formula & space group & system & method & remark & result & experimental value \\
\hline
trigonal CsCdBiBr6 (cesium cadmium bismuth bromide) & P312, trigonal & (11-20) face, film thickness 14.5 Å & DFT (PBEsol) & - & calculated smallest direct gap 3.032 eV & - \\
(11-20) rhombohedral Sc2PAs surface & R-3m, rhombohedral & film thickness 5.6 Å & r²SCAN+D3(BJ)+SOC & - & average DOS within approximately ±0.2 eV of the Fermi level 0.357 states/eV per atom & - \\
orthorhombic CrCoB (chromium cobalt boride) & Fmmm, orthorhombic & - & PBEsol+DMFT & - & max. long-lived d moment (PM state) 0.350 μB; maximum instantaneous local moment of a d shell 1.913 μB; quasi-particle mass in units of the bare band mass 1.469 & - \\
tetragonal MgTa2O6 (magnesium tantalate) & P4_2/mnm, tetragonal & Sc-for-Ta substitution, 1 out of 8 & DFT (PBEsol) & - & substitutional energy 3.5 eV & - \\
orthorhombic intermetallic CrPtPdNi & F222, orthorhombic & neutral vacant Ni site, 32-atom simulation cell & r2SCAN meta-GGA & doubtful & average DOS within approximately ±0.4 eV of the Fermi level 0.904 states/eV per atom; electron spin polarization in an energy window around EF -2.87 %; net magnetic moment of the simulation cell (spin only) 1.049 μB; largest atomic spin magnetic moment 3.171 μB & - \\
hexagonal ScRuSi (scandium ruthenium silicide) & P-62m, hexagonal & (10-10) face, film thickness 11.9 Å & HISS+SOC & - & calculated bandgap energy 0.0 eV & bulk ScRuSi (Pnma): band gap = 0 eV (a metal, no gap) \\
antiperovskite rubidium auride oxide & Pm-3m, cubic & Zn-for-Au substitution, 1 out of 7 & DFT (PBEsol) & - & substitutional energy 1.3 eV & - \\
tetragonal MgZr2As2 (magnesium zirconium arsenide) & P4/mbm, tetragonal & W-for-Zr substitution, 1 out of 12 & r²SCAN+SOC & doubtful: it includes the strain energy of another functional's geometry & substitutional energy 3.6 eV & - \\
BaAu2SnS4 & I222 & (010) surface, 11.5 Å film & HSE06 hybrid DFT & - & EA 4.1 eV & - \\
monoclinic SnSi7 (tin silicide) & P2_1/m, monoclinic & neutral interstitial Cu atom, 32-atom simulation cell & r2SCAN meta-GGA & - & largest displacement magnitude among host-lattice atoms 0.636 Å & - \\
HfPtAl & P-62m & (10-10) surface, 12.3 Å film & DFT (PBEsol) & - & average DOS within approximately ±0.2 eV of the Fermi level 0.560 states/eV per atom & - \\
rhombohedral CaZnCdTeO6 & R3, rhombohedral & - & DFT (PBEsol) & - & directionally averaged hole effective mass (harmonic mean) 2.804 m_0; Hill-averaged shear modulus GH 54.64 GPa; Young's modulus (Voigt–Reuss–Hill average) 144.4 GPa; elastic modulus C11 232.2 GPa; elastic modulus C12 122.1 GPa; elastic modulus C13 88.52 GPa & - \\
MgBi2O6 & P42/mnm & (001) surface, 4.9 Å film & r2SCAN meta-GGA & - & surface energy σ 1.8 J/m2 & - \\
(11-20) trigonal TlSbTeO6 surface & P312, trigonal & film thickness 7.9 Å & r2SCAN meta-GGA & - & calculated smallest direct gap 2.685 eV & - \\
monoclinic Zn3Al2Zr3N8 (zinc aluminum zirconium nitride) & Cm, monoclinic & C-for-N substitution (site 5 of 6), 1 out of 16 & DFT (PBEsol) & doubtful & substitutional energy 3.7 eV & - \\
SnGe2N4 & I-42d & neutral N vacancy, 28-atom cell, from the pure elements & DFT (PBEsol) & - & defect formation enthalpy ΔHf 1.8 eV & - \\
triclinic SbTeS & P-1, triclinic & - & PET-OMAD-S+D3(BJ) (machine-learned potential) & - & V/N 25 Å3/atom & - \\
tetragonal Mg2ZnO3 (magnesium zinc oxide) & I4/mmm, tetragonal & P-for-O substitution (next to 2 Mg and 4 Zn), 1 out of 15 & SevenNet-0 (machine-learned potential) & - & substitutional energy 5.2 eV & - \\
La3ScZn4 & P4/mmm & neutral Zn-on-La antisite (12-fold site), 32-atom cell & OFR2 & - & average DOS within approximately ±0.4 eV of the Fermi level 0.935 states/eV per atom & - \\
orthorhombic CsKMgSnS4 & I222, orthorhombic & - & MACE-MPA-0 (machine-learned potential) & - & highest phonon frequency at q = 0 for the cell used in the calculation 330.6 cm⁻¹; mixing enthalpy with respect to I-42m Cs2MgSnS4 and I-42m K2MgSnS4 16.27 meV atom⁻¹ & - \\
TiTaZnC (titanium tantalum zinc carbide) & - & thin film exposing the (11-20) face, thickness t ≈ 9 Å (ordered-cell indices), Al substitution at the outermost Ti sites & DFT (PBEsol) & - & mean nearest-neighbour (NN) spacing 2.169 Å; thickness excluding van der Waals radii 7.697 Å; distance from a substituent to the closest unsubstituted atom of the slab 2.068 Å & - \\
tetragonal LaAgF4 (lanthanum silver fluoride) & P4/mmm, tetragonal & - & PET-MAD-S 1.6 (machine-learned potential) & without LO-TO splitting & highest phonon wavenumber at q = 0 (without LO–TO splitting) 364 cm⁻¹ & - \\
(110) tetragonal intermetallic Mg2Zr2Ti surface & I4/mmm, tetragonal & film thickness 8.5 Å & SCAN+rVV10 & - & calculated bandgap energy 0.0 eV & - \\
tetragonal Co3Si (cobalt silicide) & I4/mcm, tetragonal & - & PBEsol+DMFT & - & max. long-lived d moment (PM state) 0.333 μB; maximum instantaneous local moment of a d shell 1.450 μB; quasi-particle mass in units of the bare band mass 1.603 & - \\
(100) tetragonal Hg2Zn3S4Se surface & I-4m2, tetragonal & film thickness 5.9 Å & DFT-LDA & - & EA 4.3 eV & - \\
(101) tetragonal intermetallic Ta5Nb2 surface & I4/mmm, tetragonal & film thickness 9.7 Å & HSE06 hybrid DFT & doubtful: it includes the strain energy of another functional's geometry & surface energy σ 2.7 J/m2 & - \\
SrCd6Zn4 & P-6m2 & - & DFT (PBEsol) & - & V/N 20 Å3/atom & - \\
tetragonal intermetallic Pd2AuZn & P4/mmm, tetragonal & neutral Au-on-Zn antisite defect, vs. pure elements, 32 atoms/cell & BEEF-vdW & doubtful: it includes the strain energy of another functional's geometry & defect formation enthalpy ΔHf 1.5 eV & - \\
cubic potassium bismuthide & Fm-3m, cubic & Sb-for-Bi substitution, 1 out of 8 & optB86b-vdW & - & calculated largest Eg near the Fermi energy 0.320 eV; calculated energy gap between occupied and unoccupied states 0.320 eV & - \\
monoclinic intermetallic Ni3CuSn3 & Cm, monoclinic & - & MACE-MPA-0 (machine-learned potential) & - & bulk elastic modulus 95 GPa & - \\
hexagonal Ti3Ir2Ge3 (titanium iridium germanide) & P-62m, hexagonal & - & HSE06 hybrid DFT & - & average DOS within approximately ±0.4 eV of the Fermi level 0.471 states/eV per atom & - \\
(110) orthorhombic intermetallic LaIr2Al3 surface & Cmcm, orthorhombic & film thickness 12.3 Å & HSE06 hybrid DFT & doubtful: it includes the strain energy of another functional's geometry & surface energy σ 1.7 J/m2 & - \\